DFT results

When Ga2AlSbAs2 (space group Cm) is calculated with r²SCAN, the density is 4.899 g/cm³, the mean distance to the nearest neighbour is 2.487 Å, the lattice constant a is 13.66 Å, the lattice constant b is 4.122 Å, the lattice constant c is 5.825 Å and the β of the conventional cell is 115.2 °.
When Sn2ZrHfS8 (space group Cm) is calculated with r2SCAN+D3(BJ), the density is 4.610 g/cm³, the mean distance to the nearest neighbour is 2.556 Å, the lattice constant a is 24.60 Å, the lattice constant b is 3.656 Å, the lattice constant c is 6.331 Å and the β of the conventional cell is 104.9 °.
When Ti2Nb3N5 (space group P-6m2) is calculated with GGA-PBEsol, the density is 7.220 g/cm³, the mean distance to the nearest neighbour is 2.174 Å, the lattice constant a is 2.913 Å, the lattice constant c is 13.91 Å and the mean distance from the Ti site to its 6 nearest neighbours is 2.157 Å.
We ran GGA-PBEsol on InAlTe2 (space group I4/mcm) and found that its density is 5.704 g/cm³, its mean distance to the nearest neighbour is 2.818 Å, its lattice constant a is 8.324 Å, its lattice constant c is 6.671 Å and its mean distance from the Te site to its 2 nearest neighbours is 2.646 Å.
We ran r²SCAN on zinc-blende MgSe (space group F-43m) (+3% biaxial strain in the (001) plane) and found that its density is 3.215 g/cm³, its mean distance to the nearest neighbour is 2.591 Å, its shortest distance from Se to its first shell of neighbours is 2.591 Å, its longest distance from Se to its first shell of neighbours is 2.591 Å and its strain normal to the (001) plane is -4.374 %. Experiment gives unstrained MgSe (rock salt, Fm-3m) a density of 4.21 g/cm³.
We ran r²SCAN on Ir2YB2 (space group Fddd) and found that its density is 11.29 g/cm³, its mean distance to the nearest neighbour is 2.245 Å, its lattice constant a is 5.815 Å, its lattice constant b is 9.287 Å and its mean distance from the Y site to its 24 nearest neighbours is 3.347 Å. When it is measured, a = 5.751, b = 9.247, c = 10.832 Å (diffraction, on the paper's own axes).
When V2MgS4O2 (space group Cm) is calculated with r²SCAN, the density is 2.705 g/cm³, the mean distance to the nearest neighbour is 1.956 Å, the lattice constant a is 12.38 Å, the lattice constant b is 3.334 Å, the lattice constant c is 8.570 Å and the β of the conventional cell is 96.06 °.
When PbIn2GeTe2 (space group Cm) is calculated with r2SCAN+rVV10, the density is 6.147 g/cm³, the mean distance to the nearest neighbour is 2.750 Å, the mean distance from Ge to its 4 nearest neighbours is 2.677 Å and the mean distance from Pb to its 4 nearest neighbours is 2.740 Å.
We ran r²SCAN on InY2O (space group R-3m) and found that its density is 6.212 g/cm³, its mean distance to the nearest neighbour is 2.626 Å, its lattice constant a is 3.541 Å, its lattice constant c is 22.80 Å and its mean distance from the O site to its 6 nearest neighbours is 2.427 Å.
We ran r²SCAN on magnesium polonide (space group F-43m) and found that its density is 5.253 g/cm³, its mean distance to the nearest neighbour is 2.882 Å, its lattice constant a is 6.657 Å and its mean distance from the Mg site to its 4 nearest neighbours is 2.882 Å. Measurements on MgPo (NiAs type, P63/mmc) find a density of 6.7 g/cm³ (calculated from lattice parameters).
When CsK2Au3Br6 (space group C2/m) is calculated with GGA-PBEsol, the density is 3.741 g/cm³, the mean distance to the nearest neighbour is 2.637 Å, the lattice constant a is 9.477 Å, the lattice constant b is 16.36 Å, the β of the conventional cell is 113.0 ° and the mean distance from K to its 6 nearest neighbours is 3.317 Å.
We ran r²SCAN on Sr2Ba2SbBr5 (space group Immm) and found that its density is 4.140 g/cm³, its mean distance to the nearest neighbour is 3.179 Å, its lattice constant a is 4.814 Å, its lattice constant b is 8.768 Å, its lattice constant c is 18.46 Å and its mean distance from Sr to its 6 nearest neighbours is 3.207 Å.